Formula  Symmetry  Method  Volume [Å³ per atom]  measured
BP  #166  PBEsol  11.6  BP (F-43m): volume = 11.77 Å³/atom (diffraction)